1. h-boron nitride, uniaxial [1-100] strain of -1%: r²SCAN+rVV10 conduction-band effective mass 0.54 m0
2. SrCd2PAs (space group P4mm): PBEsol conduction-band effective mass 0.23 m0
3. TiPb2S4Se2 (space group P-3m1), in the unit cell of TiSn2S4Se2: PBE+D3(BJ) density of electronic states g(E) within roughly 0.2 eV on either side of the Fermi level 0.431 states/eV per atom
4. IrNi3Si4 (space group Pm): PBEsol E_form -0.63 eV/atom
5. AlW3Mo4 (space group P2), +2.4% shear, axes [010] and [100]: r²SCAN average nearest-neighbor distance 2.694 angstrom, shortest W–X distance (X in the first shell) 2.687 angstrom, largest W–ligand distance in the first coordination shell 2.760 angstrom
6. AgFeH4 (space group Cmmm): PET-OMat-S (machine-learned potential) (remark: doubtful: it includes the strain energy of another functional's geometry) E_form 0.31 eV/atom
7. Cs2HfI6 (caesium hafnium iodide) (space group Fm-3m): PBE bulk elastic modulus 7 GPa
8. SnMo2ReS8 (space group P-6m2): PBE+D3(BJ) V/N 18.5 Å3/atom
9. Fe4Co3Pd (space group Cmmm): EAM (force field) (remark: without LO-TO splitting) maximum zone-center phonon frequency (no LO-TO splitting) 295 cm^-1
10. As4S3Se3, freestanding sheet, strained -1% along both in-plane axes: PBE (remark: doubtful) CBM depth below vacuum 4.23 eV
11. α′-Ag3In: SevenNet-0 (machine-learned potential) aggregate compressional wave velocity V_P 3.150 km/s, transverse wave speed c_T in a polycrystalline solid 1.110 km/s, θ_D^el 140.7 K
12. AlB3N4 (space group Pm), uniaxially strained by +2% along [100], zero transverse strain: GLLB-SC conduction-band effective mass 0.81 m0
13. stishovite (SiO2) (space group P42/mnm), at 9 GPa: HSE06 calculated E_g 7.70 eV [lab value: SiO2 (P42/mnm) at ambient pressure: optical gap 8.75 eV (single crystal, 290 K, optical absorption threshold)]
14. BaScSiH (space group P-6m2): PBEsol (remark: without LO-TO splitting) maximum zone-center phonon frequency (no LO-TO splitting) 755 cm^-1
15. Hg5SeTe4 (space group I-4): PET-OMat-S+D3(BJ) (machine-learned potential) (remark: without LO-TO splitting) maximum zone-center phonon frequency (no LO-TO splitting) 156 cm^-1
16. SnGeSeTe (space group Pm): rVV10 E_form -0.25 eV/atom
17. Ta3Al2C3Si2 (space group R3m), (10-10) in-plane biaxial strain of -0.75%: SevenNet-0 (machine-learned potential) V/N 13.1 Å3/atom
18. MoTe4Br (space group P-1), at 1 GPa: LDA (remark: doubtful) conduction-band effective mass 0.38 m0
19. LiBSe2 (space group P3m1), -1.5% biaxial strain in the (0001) plane: GW (G₀W₀@LDA) (remark: doubtful: the step to a band edge, which was taken from another method's bands, may not hold here) calculated minimum vertical band gap 0.669 eV
20. Hg2ClI (space group I4mm), +3% uniaxial strain along [110]: HSE06@PBE calculated E_g 2.63 eV
21. CuHFCl (space group R3m): PET-MAD-S 1.6+D3(BJ) (machine-learned potential) V/N 17.0 Å3/atom
22. TaWN2 (space group P-6m2), under biaxial strain of -2.25% in the (10-10) plane, other dimensions fixed: PBEsol density of electronic states g(E) within roughly 0.2 eV on either side of the Fermi level 0.385 states/eV per atom, mean carrier speed at the Fermi energy 5.918 10⁵ m/s, strain energy 33.65 meV atom⁻¹, mean in-plane stress σ_∥ (positive = tensile) -24.05 GPa
23. V2SiN2S2 (space group P-6m2), (0001) in-plane biaxial strain of -2.4%: MACE-MPA-0 (machine-learned potential) V/N 11.3 Å3/atom
24. Sn5S3Se7 (space group Cm): r²SCAN+rVV10 (remark: doubtful: it includes the strain energy of another functional's geometry) E_form -0.48 eV/atom
25. SnZnS2 (space group P4/mmm): r²SCAN (remark: doubtful) mean carrier speed at the Fermi energy 8.289 10⁵ m/s
26. MgCr2Ni4Ge6 (space group Cmmm): PBE net spin moment 0.00 μB/atom
27. EuMn6Fe6B6 (space group R-3m): PBE+U net spin moment 0.71 μB/atom
28. anatase-type zirconium dioxide: SCAN conduction-band effective mass 0.64 m0
29. HfSi2O6 (space group C222): mBJ calculated E_g 7.74 eV
30. La2FeAlO6 (space group P4/mmm), at 8 gigapascals: SCAN (remark: doubtful) largest local spin magnetic moment μ_spin 3.586 Bohr magnetons
31. GeSi5N8 (space group Pm), +3.38% shear, axes [001] and [010]: PBEsol conduction-band effective mass 0.50 m0
32. GaB4As5 (space group Cm): PET-OMAD-S (machine-learned potential) bulk elastic modulus 115 GPa